Calculated properties

1. w-BN (P63mc), +3% biaxial strain in the (0001) plane: DFT-PBE (remark: without LO-TO splitting) highest optical phonon frequency at Γ 1075 cm-1; vs expt.: unstrained BN (hexagonal, AA' stacking, P63/mmc): highest zone-centre phonon = 1367 cm⁻¹ (infrared spectroscopy)
2. tetragonal Fe₅BSi₂ (I4/mcm): DFT-PBE cell parameter a 8.695 angstrom, lattice parameter c 4.407 angstrom
3. TiSiO4 (P-421m): r2SCANh theoretical lowest direct band-gap energy E_dir 2.950 eV
4. NaScO2 (I41/amd), at 4.5 GPa: SevenNet-l3i5 (machine-learned potential) average volume per atom 11.3 Å³ per atom; vs expt.: NaScO2 (R-3m) at ambient pressure: volume = 11.77 Å³/atom (diffraction)
5. tetragonal calcium copper phosphide (Ca₂Cu₆P₅) (I4/mmm), -2% (001) biaxial strain: DFT-PBE density of electronic states g(E) within roughly 0.4 eV on either side of the Fermi level 0.224 states/eV per atom, energy relative to the unstrained structure 7.248 meV atom⁻¹
6. orthorhombic zirconium tin sulfide (ZrSnS₄) (Cmmm), keeping the ZrSnSe₄ lattice: DFT-r2SCAN average nearest-neighbour interatomic distance 2.599 angstrom, mean distance between the sulfur site and the 3 closest atoms 2.682 angstrom
7. KSnP (P63mc), on the lattice of KSnAs: DFT-r2SCAN C33 36.48 GPa, C44 14.94 GPa, νH 0.195, polycrystalline P-wave velocity 3.733 km/s, transverse acoustic velocity vT in polycrystalline form 2.297 km/s, Debye temperature (elastic) 238.5 K
8. tetragonal tungsten trisulfide (P4/mbm): PET-MAD-S 1.6 (machine-learned potential) (remark: doubtful: it includes the strain energy of another functional's geometry) energy relative to the P4/nmm phase -151.8 meV atom⁻¹
9. cubic SrGeCrNbO₆ (F4̄3m), keeping the SrSnCrNbO₆ lattice: DFT-PBE maximum local spin moment 2.645 μB
10. BiScO3 (R3c): DFT (LDA) (remark: doubtful: it includes the strain energy of another functional's geometry) formation energy -2.72 eV per atom
11. tetragonal La₂S₂Te (I4/mmm), at 2 GPa: GW (G0W0@PBE) theoretical lowest direct band-gap energy E_dir 1.716 eV
12. orthorhombic cobalt nickel silicide (Co₃Ni₂Si₁₀) (Immm), -3% (001) biaxial strain: DFT-PBEsol longest Co bond length in the first coordination shell 2.301 angstrom, relative change in the (001) interplanar spacing 2.295 %
13. tetragonal lithium scandium manganese oxide (LiScMn₂O₄) (P4/mmm): optB88-vdW (remark: not the ground state) density of electronic states g(E) within roughly 0.2 eV on either side of the Fermi level 0.294 states/eV per atom, spin polarisation in the vicinity of the Fermi level -61.39 %, maximum local spin moment 3.027 μB
14. tetragonal YSi₂NbO₈ (I4̄), (100) biaxial strain, ε∥ = +1.5%, ε⊥ = 0: DFT-PBEsol hole effective mass mh* harmonically averaged over directions 1.476 m_0, energy relative to the unstrained structure 6.035 meV atom⁻¹, avg. in-plane stress (+ = tension) 6.795 GPa
15. HfSiC2 (R3m): DFT-PBEsol lowest zone-center optical phonon frequency (negative if imaginary) 124.8 cm-1
16. tetragonal Tl-Ga-Bi compound TlGaBi₂ (P4/mmm), uniaxially strained by -0.8% along [100]: DFT-PBEsol lattice parameter c 4.978 angstrom, density 10.34 g cm⁻³, average nearest-neighbour interatomic distance 3.342 angstrom, shortest center-to-vertex distance in the Bi coordination polyhedron 3.342 angstrom, longest Bi bond length in the first coordination shell 3.449 angstrom, mean transverse normal strain 0.422 %
17. orthorhombic Fe-Rh-Co compound Fe₂RhCo (Cmmm): DFT (LDA) net magnetic moment μ 2.06 μ_B/atom
18. hcp magnesium, at 1.5 GPa: revTPSS average volume per atom 21.8 Å³ per atom; vs expt.: Mg (P63/mmc) at ambient pressure: volume = 23.79 Å³/atom (diffraction)
19. monoclinic ordered Sn₀.₂₅Si₀.₇₅S₂ (C2), +5.4% shear deformation between [010] and [001]: DFT-PBE average nearest-neighbour interatomic distance 2.172 angstrom, shortest center-to-vertex distance in the Si coordination polyhedron 2.134 angstrom, longest Si bond length in the first coordination shell 2.172 angstrom
20. HfZr3Se8 (P-4m2): DFT-PBE (remark: doubtful: it includes the strain energy of another functional's geometry) formation energy -1.06 eV per atom
21. rhombohedral ordered Zn₀.₅Cd₀.₅Te (R3m): SevenNet-l3i5 (machine-learned potential) average volume per atom 32.9 Å³ per atom
22. trigonal NbMoSeSTe₂ (P3m1): DFT (LDA) theoretical energy band gap 0.00 eV
23. orthorhombic HfGe₂SiO₈ (Pmmm), uniaxially strained by +1% along [001]: DFT-PBEsol theoretical energy band gap 1.51 eV
24. trigonal WSiC₂ (P3m1): PET-MAD-S 1.6 (machine-learned potential) shear modulus (VRH average) 106.9 GPa, polycrystalline Young's modulus (Hill) 279.4 GPa, C11 406.8 GPa, C12 156.9 GPa, C13 135.7 GPa, C33 511.4 GPa
25. TaN (I41md), -2% biaxial strain in the (001) plane: SevenNet-0+D3(BJ) (machine-learned potential) energy relative to the unstrained structure 18.78 meV atom⁻¹, avg. in-plane stress (+ = tension) -14.06 GPa
26. Al2NP (R3m): PET-OMAD-S (machine-learned potential) lowest zone-center optical phonon frequency (negative if imaginary) 163.3 cm-1
27. TaNb2N3 (Amm2), -2% uniaxial strain along [100]: DFT-PBE cell parameter a 5.475 angstrom, b-axis lattice constant 2.991 angstrom, lattice parameter c 15.55 angstrom, density 10.67 g cm⁻³, average nearest-neighbour interatomic distance 2.198 angstrom, shortest center-to-vertex distance in the N coordination polyhedron 2.190 angstrom
28. ZrTi2VSi4 (Pmmm), at 5 GPa: DFT-PBE theoretical energy band gap 0.00 eV
29. tetragonal potassium zirconium molybdenum oxide (K₂ZrMoO₆) (P4/mmm): DFT-PBE average volume per atom 13.6 Å³ per atom
30. monoclinic Ag-Cu-Sn compound Ag₃Cu₃Sn₂ (Pm), +4.5% shear deformation between [010] and [100]: DFT-PBEsol theoretical energy band gap 0.00 eV
31. cubic tin silicide (SnSi₂) (Fm3̄m): DFT-PBEsol density of electronic states g(E) within roughly 0.2 eV on either side of the Fermi level 0.606 states/eV per atom, mean magnitude of the group velocity on the Fermi surface 10.36 10⁵ m/s
32. tetragonal BaTiO3 (P4mm), +2.4% biaxial strain in the (100) plane: rigid-ion Morse (force field) (remark: doubtful) average volume per atom 13.1 Å³ per atom; vs expt.: unstrained BaTiO3 (P4mm): volume = 12.85 Å³/atom (diffraction)